First-principles data

1. tetraiodosilane (SiI4) (Pa-3): HSE06, corrected for spin-orbit coupling formation energy -0.45 eV/atom [lab value: formation enthalpy = -189.5 kJ/mol (298 K)]
2. calcite-type ferric borate (R-3c): PBE+U formation energy -2.17 eV/atom
3. rock-salt VN (Fm-3m): r2SCAN meta-GGA formation energy -1.24 eV/atom [lab value: formation enthalpy = -217 kJ/mol (cubic)]
4. Ag6Mo10O33 (P-1): PBE0 (remark: it relaxed far from the starting structure) formation energy -1.58 eV/atom
5. Nowotny–Juza LiCdP: r2SCAN meta-GGA formation energy -0.57 eV/atom
6. GdFe3(BO3)4 (R32): revPBE formation energy -1.96 eV/atom
7. tetraindium tritelluride (In4Te3) (Pnnm): HSE06 hybrid DFT formation energy -0.37 eV/atom [lab value: formation enthalpy = -235.5 kJ/mol, or -0.3487 eV/atom (powder, 298.15 K, bomb calorimetry of the reaction with Te to InTe)]
8. zinc tantalate (ZnTa2O6) (P4_2/mnm): r2SCAN+D3 formation energy -2.80 eV/atom
9. rutile chromium dioxide: revPBE+D3 formation energy -1.80 eV/atom [lab value: formation enthalpy = -598 kJ/mol (298 K)]
10. diantimony pentoxide (Sb2O5) (C2/c): vdW-DF3-opt2 formation energy -1.36 eV/atom [lab value: formation enthalpy = -971.9 kJ/mol (298 K)]
11. orthorhombic europium trifluoride: r2SCAN meta-GGA formation energy -3.99 eV/atom [lab value: formation enthalpy = -1619 kJ/mol]
12. Ca10Ge16B6O51 (Pba2): rVV10 formation energy -2.34 eV/atom